First-principles data

compound, symmetry, theory, remark, cell volume per atom [A^3/atom], expt.
Cs3VCr2F12, Amm2, GGA-PBEsol, -, 17.1, -
CrMoO6, "Pmc21, orthorhombic", GGA-PBEsol, -, 15.4, -
wolframite-type ScTaO4, -, GGA-PBEsol, -, 11.5, -
InBN2, P3m1, LDA, -, 10.0, -
ordered ZnGa0.5Al1.5O4, "R-3m, rhombohedral", GGA-PBEsol, -, 9.7, -
cubic CuSe2, -, PET-OMat-S (machine-learned potential), -, 19.4, CuSe2 (Pnnm): volume = 20.40 Å³/atom (diffraction)
ordered ZnSe0.5S0.5, "P-4m2, tetragonal", Stillinger-Weber (force field), -, 21.5, -
ordered Al0.75In0.25N, "Pm-3m, cubic", GGA-PBEsol, -, 9.6, -
A15 V3Sn, "Pm-3n, cubic", PET-MAD-S 1.6 (machine-learned potential), -, 15.0, volume = 15.23 Å³/atom (diffraction)
Nb6O3SiC2, "C2, monoclinic", r²SCAN, -, 12.2, -
cerussite (PbCO3), -, GGA-PBEsol, -, 13.3, volume = 13.54 Å³/atom (diffraction)
cubic perovskite BaTiO3, -, PW91, -, 13.0, "volume = 13.14 Å³/atom (298 K, diffraction)"
YTaO4, "P21, monoclinic", MACE-MPA-0 (machine-learned potential), -, 12.3, YTaO4 (P2/c): volume = 12.25 Å³/atom (diffraction)
ordered Hf0.5Zr0.5SiS, "P4mm, tetragonal", r2SCAN+rVV10, -, 16.7, -
CdI2-type PtSe2, -, PBE+D3(BJ), -, 19.8, volume = 20.18 Å³/atom (diffraction)
L10 AgPd, P4/mmm, PET-MAD-S 1.6 (machine-learned potential), -, 16.1, -
ordered SnS1.5Se0.5, "Cm, monoclinic", r2SCAN+rVV10, -, 23.9, -
ordered FeSe0.5Te0.5, "P4mm, tetragonal", rev-vdW-DF2, -, 19.4, -
Ca3MgF8, "Pm-3m, cubic", LDA, -, 11.9, -
α-Co2Si, -, GGA-PBEsol, -, 10.3, volume = 10.89 Å³/atom (diffraction)
KAsF6, "R-3, rhombohedral", PET-MAD-S 1.6+D3(BJ) (machine-learned potential), -, 13.4, "volume = 14.17 Å³/atom (291 K, diffraction)"
AlGa2PAs2, "P1, triclinic", PET-MAD-S 1.6 (machine-learned potential), -, 22.0, -
Pt3Au, "Pm-3m, cubic", GGA-PBEsol, -, 15.5, -
Pb4Hf2ZrSnO12, "Amm2, orthorhombic", GGA-PBEsol, -, 14.1, -
Na3BSeS2, "C2/c, monoclinic", r²SCAN, -, 21.6, -
ThRhSi3, I4mm, r²SCAN, -, 17.6, -
MnNiTi2O6, R3, rigid-ion Morse (force field), not the ground state, 10.8, -
In3GaAl2N6, "Cm, monoclinic", MACE-MPA-0 (machine-learned potential), -, 13.3, -
trigonal Te, "P3221, trigonal", MACE-MPA-0 (machine-learned potential), doubtful: it relaxed to a cell whose proportions differ from the given one's by over 8%, 32.6, volume = 33.99 Å³/atom (diffraction)
AlIn3Ga2As6, "P1, triclinic", GGA-PBE, -, 26.8, -
MoP, "P-6m2, hexagonal", GGA-PBEsol, -, 14.2, volume = 14.35 Å³/atom (diffraction)
ordered Na0.5Li0.5H2OCl, "Cmcm, orthorhombic", SevenNet-0 (machine-learned potential), -, 13.1, -